{"compound": "palladium homoepitaxy on the (100) surface at a growth temperature of 325 K and a growth rate of 0.003 ML/s", "method": "GGA-PBE", "terrace migration barrier [eV]": 0.730, "Ea for step descent [eV]": 0.856}
{"compound": "Ac2PdAs2", "space_group": "R3m", "method": "r2SCAN meta-GGA", "density [g/cc]": 8.49, "energy relative to the most stable decomposition products [meV atom⁻¹]": 20, "cohesive energy [eV atom⁻¹]": 4.89, "D(EF) [per eV per atom]": 0.11}
{"compound": "Ba3Al2Si2", "space_group": "Immm, #71", "system": "(0 0 1) surface", "method": "RPBE", "E_ads(N) from RPBE [eV]": -0.31}
{"compound": "Ba2Pt2SiP", "space_group": "P2_1, #4", "method": "r2SCAN meta-GGA", "net spin moment [μB per atom]": 0.00}
{"compound": "Na4Li2SnO5", "space_group": "I4mm", "method": "r2SCAN+rVV10", "cell volume per atom [A^3/atom]": 11.3}
{"compound": "BaRh2B2H", "space_group": "I4/mmm, #139", "method": "r2SCAN meta-GGA", "formation energy from the elements [eV atom⁻¹]": -0.50}
{"compound": "CaThIr", "space_group": "Cmcm, #63", "method": "r2SCAN+rVV10", "cell volume per atom [A^3/atom]": 29.7}
{"compound": "ThIr3B2", "space_group": "P6/mmm, #191", "method": "r2SCAN+rVV10", "density [g/cc]": 16.62, "energy relative to the most stable decomposition products [meV atom⁻¹]": 0, "cohesive energy [eV atom⁻¹]": 7.71, "D(EF) [per eV per atom]": 0.30}
{"compound": "Y2NiIn", "space_group": "Pmc2_1, #26", "method": "r2SCAN meta-GGA", "cell volume per atom [A^3/atom]": 24.1}
{"compound": "Dy2GeMoO8", "space_group": "I-4m2, #119", "system": "(1 0 1) surface", "method": "r2SCAN meta-GGA", "surface formation energy [J/m^2]": 1.02}
{"compound": "as-grown Ge:Ga (Ga concentration 10^20 cm⁻³, growth at 850 °C)", "method": "VASP (PBEsol)", "common logarithm of the number of holes per cubic centimeter": 20.00, "acceptor ionization energy [eV]": 0.00790, "chemical-potential supersaturation [eV]": -0.693}
{"compound": "ThOSe (thorium oxyselenide)", "space_group": "P4/nmm, #129", "measured": "band gap 1.65 eV (single crystal, single-crystal optical absorption)", "method": "HSE06 hybrid DFT", "calculated direct band gap [eV]": 1.57}